DFT results

Calculations on Cr4Al3 [I4/mmm, tetragonal] ((001) plane strained biaxially by -1.6%) with PBEsol yield a volume of 12 Å³ per atom.
With SOGGA11, we obtain for L12 TiCo3 [Pm-3m] (+2.4% uniaxial strain along [111]) a volume of 12 Å³ per atom. In the lab, unstrained TiCo3 (Pm-3m) shows a volume of 11.80 Å³/atom (diffraction).
Calculations on ScVO3 [Pnma] (-0.5% uniaxial strain along [010]) with CHGNet 0.3.0 (machine-learned potential) yield a volume of 11 Å³ per atom.
With r2SCAN, we obtain for Ta6V2Pd [Immm] (+1% uniaxial strain along [010]) a volume of 17 Å³ per atom.
With PBEsol, we obtain for AgTiTe2 [Cm, monoclinic] a volume of 25 Å³ per atom.
With LDA, we obtain for La2Cu3AlSn4 [P-4m2] a volume of 21 Å³ per atom.
With r2SCAN, we obtain for Ti3Ru3IrPt2Sn3 [Imm2, orthorhombic] a volume of 16 Å³ per atom.
With PET-OMat-S (machine-learned potential), we obtain for ordered SrTe0.75S0.25 [Pm-3m, cubic] (uniaxially strained by -1% along [001]) a volume of 35 Å³ per atom.
With r2SCAN, we obtain for Nb5Ni2 [I4/mmm, tetragonal] (under 8 GPa pressure) a volume of 15 Å³ per atom.
Calculations on RhPdO2 [R-3m] (-1.6% uniaxial strain along [0001]) with r2SCAN yield a volume of 12 Å³ per atom.
With PBEsol, we obtain for Ba2Li6In [P-3m1, trigonal] (uniaxially strained by -1.5% along [0001]) a volume of 28 Å³ per atom.
With r2SCAN, we obtain for ZrNb2Pt [Ama2, orthorhombic] a volume of 18 Å³ per atom.
With HSE06, we obtain for Nb10Sn7 [P-31m, trigonal] a volume of 19 Å³ per atom.
Calculations on Ir4CoAl5 [P4/mmm] (+1.2% biaxial strain in the (001) plane) with SevenNet-0 (machine-learned potential) yield a volume of 13 Å³ per atom.
With r2SCAN, we obtain for NbRuGe [P-6m2] a volume of 15 Å³ per atom.
Calculations on Pd3Al [Cmmm, orthorhombic] with LDA yield a volume of 14 Å³ per atom.
Calculations on Sr4CaZn [P4/mmm] (-3.6% biaxial strain in the (001) plane) with PBEsol yield a volume of 40 Å³ per atom.
With PET-OMat-S (machine-learned potential), we obtain for Ni5Sn [Cmmm, orthorhombic] ((001) plane strained biaxially by +1%) a volume of 12 Å³ per atom.
With r2SCAN, we obtain for RuPdSb [F-43m, cubic] a volume of 18 Å³ per atom.
Calculations on NbMoW2Ru4Co8 [I4mm, tetragonal] with SevenNet-l3i5 (machine-learned potential) yield a volume of 13 Å³ per atom.
With PET-OMat-S (machine-learned potential), we obtain for La3FeAl2O9 [Cmmm, orthorhombic] (uniaxially strained by -0.8% along [010]) a volume of 11 Å³ per atom.
Calculations on Pb2MgSe3 [Immm] with PET-OMat-S (machine-learned potential) yield a volume of 27 Å³ per atom.
With r²SCAN0, we obtain for Pb4GeTe5 [R-3m, rhombohedral] a volume of 33 Å³ per atom.
Calculations on V4AuAlC2 [P-6m2, hexagonal] with r2SCAN yield a volume of 12 Å³ per atom.